How well do first-principles methods describe C4H6ClCuN10 (P2/c)?

Volume
- calculated, r2SCAN+rVV10: 11.2 Å³/atom
- measured: 11.74 Å³/atom (292 K, diffraction)